Simulation summary

Calculations on L12 NbZn$_3$ with SevenNet-0 (machine-learned potential) yield a longitudinal sound velocity v$_l$ (polycrystalline) of 4.770 km/s, a transverse elastic wave velocity in the polycrystal of 2.070 km/s and an elastic-constant Debye temperature T$_D$ of 279.9 K. With PBEsol+U, we obtain for MgZnSeTe (Pmm2, no. 25) (ε$_{biax}$ = +1% in the (001) plane) a lowest ω$_{opt}$(Γ) (< 0 if imaginary) of 53.18 cm^-1. With PBE+D3(BJ), we obtain for WMoS$_3$Se (P3m1, no. 156) (-3% uniaxial strain parallel to [1-100]) a volume of 18 Å^3/atom. With HSE06@PBE, we obtain for SnAsBr (P3m1, no. 156) a calculated band-gap energy of 0.8 eV. With DFT-LDA, we obtain for Nb$_3$VO$_8$ (Cmmm, no. 65) (remark: doubtful) a volume of 11 Å^3/atom. With DFT-LDA, we obtain for Ti$_2$Se$_2$STe (P3m1, no. 156) (at 8 GPa) a DOS at the Fermi level of 0.816 states/eV per atom. Calculations on TaNb$_2$C$_3$ (Immm, no. 71) (shear strain of +1.5% between the [010] and [100] directions) with r²SCAN+rVV10 yield an electronic DOS in a window of about ±0.2 eV centered on the Fermi energy of 0.319 states/eV per atom. With PW91, we obtain for AlN (F-43m) (+2% biaxial strain in the (111) plane, other dimensions held) (remark: without LO-TO splitting) an ω$_{max}$(Γ) of 615 cm^-1. When AlN (F-43m) is measured, the highest zone-centre phonon is 646 cm⁻¹ (film, infrared spectroscopic ellipsometry). With GGA-PBE, we obtain for KLiNb$_2$O$_6$ (R32, no. 155) (at 6 GPa) a calculated band-gap energy of 2.1 eV. Calculations on Na$_3$Li$_3$CoO$_4$ (P6$_3$mc, no. 186) with PBE+U yield a unit-cell edge length a of 7.071 Å and a unit-cell parameter c of 5.677 Å. With PET-OMat-S (machine-learned potential), we obtain for ZrTi$_9$Ge$_6$ (Amm2, no. 38) (ε$_{biax}$ = +0.8% in the (010) plane) a volume of 17 Å^3/atom. Calculations on FeNO4 (Cmcm) with PBE+U yield a unit-cell edge length a of 4.968 Å, a unit-cell edge length b of 7.713 Å and a unit-cell parameter c of 6.300 Å. With PET-MAD-S 1.6 (machine-learned potential), we obtain for Ru$_7$Rh$_3$ (P3m1, no. 156) (ε$_{biax}$ = +1% in the (10-10) plane) an energy relative to the unstrained structure of 4.182 meV per atom and a mean in-plane normal stress in the tension-positive convention of 4.953 GPa. With MACE-MPA-0 (machine-learned potential), we obtain for ReCuZnAl (P4mm, no. 99) (at 8 GPa) a volume of 13 Å^3/atom. With MS2, we obtain for alpha-Zr (P63/mmc) an electronic DOS in a window of about ±0.2 eV centered on the Fermi energy of 0.901 states/eV per atom and an average electron speed at the Fermi level of 3.603 10⁵ m/s. With DFT-LDA, we obtain for NbSiC$_2$ (P6$_3$mc, no. 186) a single-crystal elastic constant C33 of 413.6 GPa and a single-crystal elastic constant C44 of 43.93 GPa. With GGA-PBEsol, we obtain for wurtzite InN (ε$_{biax}$ = +1.5% in the (10-10) plane) a volume of 16 Å^3/atom. As measured, unstrained InN (P63mc) has a volume of 15.39 Å³/atom (diffraction). With r²SCAN, we obtain for calcite-type FeBO3 (R-3c) (+0.8% uniaxial strain along [0001]) (remark: not the ground state) a maximum local spin moment of 4.212 μ_B, an energy relative to the unstrained structure of 0.275 meV per atom and an applied uniaxial stress (σ > 0 for tension) of 1.544 GPa. As measured, unstrained FeBO3 (R-3c) has an ordered moment of 4.7 μB (for Fe, at 77 K). Calculations on Co$_7$Ni (Pmm2, no. 25) ((001)-plane biaxial strain: +1.5%, cell clamped out of plane) with GGA-PBEsol yield an electronic DOS in a window of about ±0.2 eV centered on the Fermi energy of 0.863 states/eV per atom, a spin polarization around the Fermi energy of -62.73 %, a maximum local spin moment of 1.624 μ_B, an energy relative to the unstrained structure of 7.624 meV per atom and a mean in-plane normal stress in the tension-positive convention of 7.612 GPa. Calculations on Ti$_2$HfTa$_2$Si$_5$ (R3m, no. 160) with PET-OMAD-S (machine-learned potential) yield a volume of 17 Å^3/atom. With HSE06@PBE, we obtain for RbAlO$_2$ (Fd-3m, no. 227) (constrained to the KAlO$_2$ lattice) a calculated band-gap energy of 5.2 eV. Calculations on Ga$_2$AlP$_3$ (P3m1, no. 156) (ε$_{biax}$ = -0.5% in the (11-20) plane) with MACE-MPA-0 (machine-learned potential) yield a volume of 21 Å^3/atom. With WC, we obtain for Sr$_3$ZrTi$_2$O$_9$ (P-3m1, no. 164) (shear strain of +2.25% between the [11-20] and [0001] directions) a conduction-band effective mass of 0.57 mₑ. Calculations on Mg$_4$GeSnO$_8$ (P3m1, no. 156) with rigid-ion Morse (force field) (remark: without LO-TO splitting) yield an ω$_{max}$(Γ) of 880 cm^-1.